Compound	Symmetry	System	Method	Remark	Highest-frequency Γ mode without LO–TO splitting [cm⁻¹]	measured
Cr1 Li1 Ru2	Fm-3m	-	PET-MAD-S 1.6 (machine-learned potential)	without LO-TO splitting	507	-
Si5 Sn1	P3m1	(0001) in-plane biaxial strain of -2.4%	r2SCAN	without LO-TO splitting	498	-
MgZnO2	Pmn21	-2.4% uniaxial strain along [001], other dimensions held	rigid-ion Morse (force field)	without LO-TO splitting	713	-
Al1 Ga2 In2 Sb5	R3m	(0001) in-plane biaxial strain of -0.75%	r2SCAN	without LO-TO splitting	319	-
rock-salt SrO	-	-	PBE	without LO-TO splitting	193	highest zone-centre phonon 227 cm⁻¹ (infrared dielectric response)
As1 I1 Mg2	P3m1	-	PET-OMat-S (machine-learned potential)	without LO-TO splitting	291	-
Ba1 Te2	I4/mcm	(001) in-plane biaxial strain of -1%	PBE	without LO-TO splitting	168	-
Co9 Fe1	Amm2	-	EAM (force field)	without LO-TO splitting	317	-
Hf1 N2 Zr1	P4/mmm	[100] axis strained uniaxially by +1%	SevenNet-0 (machine-learned potential)	without LO-TO splitting	374	-
Mn1 Na6 O4	P6_3mc	-	PET-OMat-S (machine-learned potential)	without LO-TO splitting	498	-
C1 Hf1 Mo1 N1	P3m1	-	MACE-MPA-0 (machine-learned potential)	doubtful: it relaxed to a cell whose proportions differ from the given one's by over 8%; without LO-TO splitting	562	-
rock-salt TmAs	Fm-3m	-	PBEsol	without LO-TO splitting	171	-
Ge1 Se1	-	2D sheet, biaxial in-plane strain ε = +2%	PBE	without LO-TO splitting	235	-
hexagonal LaCl3	P63/m	-1.6% biaxial strain in the (0001) plane	PBE	without LO-TO splitting	246	unstrained LaCl3 (P63/m): highest zone-centre phonon 217 cm⁻¹ (Raman scattering)
TaNbRu2	P4/mmm	-	PET-OMat-S (machine-learned potential)	without LO-TO splitting	195	-
Sr2ZrSnO6	Pmna	-	SevenNet-l3i5 (machine-learned potential)	without LO-TO splitting	790	-
Cl1 H2 Li1 O1	Cmcm	+1.5% biaxial (100) strain at constant perpendicular cell length	r2SCAN	without LO-TO splitting	3533	-
Al2 As1 Ga1 P2	Imm2	under +1.5% shear between [001] and [100]	PBEsol	without LO-TO splitting	434	-
Br1 Cl1 In1 Na1	P4mm	-	MACE-MPA-0 (machine-learned potential)	without LO-TO splitting	178	-
tetrataenite (NiFe)	-	under +3.6% shear between [110] and [001]	EAM (force field)	without LO-TO splitting	540	-
low quartz (SiO2)	-	[1-100] axis strained uniaxially by +3%	CHGNet 0.3.0+D3(BJ) (machine-learned potential)	without LO-TO splitting	1098	unstrained SiO2 (P3221): highest zone-centre phonon 1157 cm⁻¹ (1.5 K, infrared reflectivity fit)
CsI	Fm-3m	+1.5% biaxial strain in the (001) plane	PET-MAD-S 1.6 (machine-learned potential)	without LO-TO splitting	64	unstrained CsI (Pm-3m): highest zone-centre phonon 63.7 cm⁻¹ (give or take 1.7)
Al1 N2 Sc1	P4/mmm	cell parameters taken from ScGaN2	MACE-MPA-0 (machine-learned potential)	without LO-TO splitting	512	-
tetragonal SrZrO3	-	-	PBE	without LO-TO splitting	775	-